Crystal & Space group & Case & Functional & Remark & Result & expt. \\
\hline
orthorhombic Fe$_2$Ru$_3$RhSn$_2$ & Amm2, #38 & - & DFT (r2SCAN) & - & largest site-resolved magnetic moment 3.09 Bohr magnetons; spontaneous magnetization 0.98 T; abs((N_↑ − N_↓)/(N_↑ + N_↓)) at E$_F$ 40 %; energy advantage of parallel spin alignment over the best alternative arrangement 20 meV per magnetic atom & - \\
trigonal Al$_3$SbO$_6$ & P$\bar{3}$1m, #162 & - & r2SCAN+rVV10 & - & total magnetic moment per atom 0.00 Bohr magnetons per atom & - \\
monoclinic Bi$_2$Mg$_8$Te$_5$ & C2, #5 & light: 520, lifetime: 1, gap: G0W0, bands: semilocal & AMSET (on r2SCAN's bands) & - & μ$_n$ in the cell 336.0 cm²/(V s); μ$_h$ in the photovoltaic cell 8.5 cm²/(V s) & - \\
trigonal Rb$_2$Li$_5$TlCo$_6$W$_4$O$_{22}$ & P3, #143 & - & r2SCAN+U & - & calculated energy band gap 2.34 eV & - \\
BiPd2ZrS6 & P21/c & no spin & r2SCAN+rVV10 & - & crystallographic density D$_x$ 5.68 g/cm³; cohesive energy per atom 4.38 eV/atom & - \\
tetragonal CO$_2$ & I$\bar{4}$2d, #122 & - & optB86b-vdW & - & crystallographic density D$_x$ 3.19 g/cm³; ΔE vs. competing phases 370 meV/atom & CO2 (solid, Pa-3): density 1.6 g/cm³ \\
orthorhombic VO$_2$ & Pmn2$_1$, #31 & - & r2SCAN+U & - & energy of the lowest non-altermagnetic order relative to the lowest altermagnetic order -29.3 meV per magnetic atom & - \\
tetragonal Ti$_4$CrFeC$_4$H$_2$ & P4mm, #99 & (111) surface & DFT (PBEsol) & - & surface energy 1.95 J/m² & - \\
Zr3W2N3 & P4/nmm & - & DFT (r2SCAN) & - & crystallographic density D$_x$ 10.83 g/cm³; cohesive energy per atom 7.36 eV/atom; density of states at the Fermi energy 0.247 per eV per atom & - \\
monoclinic SrMn$_3$S$_4$ & P2/c, #13 & - & DFT (r2SCAN) & - & crystallographic density D$_x$ 3.32 g/cm³; cohesive energy per atom 4.27 eV/atom & - \\
Fe2W2O9 & R-3c & - & r2SCAN+U & - & formation energy per atom -1.95 eV/atom & - \\
Ba3P2F4 & C2221 & - & hybrid DFT (HSE06) & - & calculated energy band gap 1.32 eV & - \\
orthorhombic YMgIr & Pnma, #62 & - & DFT (r2SCAN) & - & crystallographic density D$_x$ 8.28 g/cm³; ΔE vs. competing phases -43 meV/atom; cohesive energy per atom 5.03 eV/atom; density of states at the Fermi energy 0.41 per eV per atom & - \\
Rh3F4 & Pm-3n & - & DFT (r2SCAN) & - & V/N 13.9 Å³ per atom & - \\
monoclinic MgNi$_4$MnO$_7$ & C2/m, #12 & - & hybrid DFT (HSE06) & - & formation energy per atom -1.70 eV/atom & - \\
triclinic La$_2$BiNiO$_6$ & P$\bar{1}$, #2 & - & r2SCAN+U+rVV10 & - & calculated smallest direct gap 1.07 eV & - \\
trigonal LaAg$_3$Sb$_2$ & P$\bar{3}$m1, #164 & - & r2SCAN+rVV10 & - & crystallographic density D$_x$ 8.32 g/cm³; ΔE vs. competing phases 72 meV/atom; cohesive energy per atom 3.72 eV/atom & - \\
ramsdellite MnO2 & Pnma & - & DFT (r2SCAN) & - & largest site-resolved magnetic moment 2.46 Bohr magnetons; spontaneous magnetization 0.00 T; energy advantage of parallel spin alignment over the best alternative arrangement -50 meV per magnetic atom & MnO2 (rutile, P42/mnm): ordered moment 2.34 μB (for Mn, neutron scattering) \\
hexagonal Co$_3$Rh$_5$ & P6$_3$/mmc, #194 & - & DFT (r2SCAN) & - & formation energy per atom 0.05 eV/atom & - \\
tetragonal Mn$_2$TeCl$_2$ & I$\bar{4}$m2, #119 & - & r2SCAN+rVV10 & - & calculated energy band gap 2.23 eV & - \\
orthorhombic Lu$_3$Mn$_2$Si$_3$ & Cmcm, #63 & - & DFT (r2SCAN) & - & formation energy per atom -0.72 eV/atom & - \\
tetragonal SrI$_2$Br$_4$ & I4$_1$/a, #88 & - & r2SCAN+rVV10 & - & crystallographic density D$_x$ 4.45 g/cm³; ΔE vs. competing phases 77 meV/atom; cohesive energy per atom 2.54 eV/atom & - \\
Pt4Si & Pmma & - & DFT (r2SCAN) & - & formation energy per atom -0.48 eV/atom & - \\
monoclinic Fe$_2$TeI$_3$ & Cm, #8 & - & r2SCAN+U+rVV10 & the magnetic order is undecided & largest site-resolved magnetic moment 3.66 Bohr magnetons; spontaneous magnetization 0.00 T; energy advantage of parallel spin alignment over the best alternative arrangement -106 meV per magnetic atom & - \\
hexagonal GaMoO$_3$ & P6$_3$/mmc, #194 & - & r2SCAN+U & - & largest site-resolved magnetic moment 1.83 Bohr magnetons; spontaneous magnetization 0.00 T; energy advantage of parallel spin alignment over the best alternative arrangement -26 meV per magnetic atom & - \\
cubic PbCl$_2$ & Fm$\bar{3}$m, #225 & - & DFT (r2SCAN) & - & modulus of elasticity in shear 13 GPa; E-modulus 35 GPa & PbCl2 (orthorhombic, Pnma): shear modulus 10.24 GPa (298 K, Hill average of single-crystal constants, Brillouin scattering elastic constants) \\
trigonal KMgAlIrO$_6$ & P312, #149 & - & hybrid DFT (HSE06) & - & calculated smallest direct gap 2.06 eV & - \\
tetragonal Sr$_4$NiO$_5$ & I$\bar{4}$, #82 & - & r2SCAN+U & - & formation energy per atom -2.64 eV/atom & - \\
alpha-Ga$_2$O$_3$ & - & - & hybrid DFT (HSE06) & - & calculated smallest direct gap 4.87 eV; calculated E$_g$ (with SOC) 4.62 eV & smallest direct gap 5.3 eV (α (corundum)), band gap 5.1 eV (α, corundum) \\
monoclinic Mg$_6$Ni$_4$Mn$_5$O$_{20}$ & C2, #5 & - & r2SCAN+U & - & modulus of elasticity in shear 90 GPa; E-modulus 223 GPa & - \\
tetragonal MnGaAl$_2$As$_4$ & I$\bar{4}$2m, #121 & - & DFT (r2SCAN) & - & total magnetic moment per atom 0.50 Bohr magnetons per atom & - \\
cubic Sm$_2$Nb$_2$O$_7$ & Fd$\bar{3}$m, #227 & - & DFT (r2SCAN) & - & crystallographic density D$_x$ 6.95 g/cm³; ΔE vs. competing phases 75 meV/atom; density of states at the Fermi energy 0.03 per eV per atom & - \\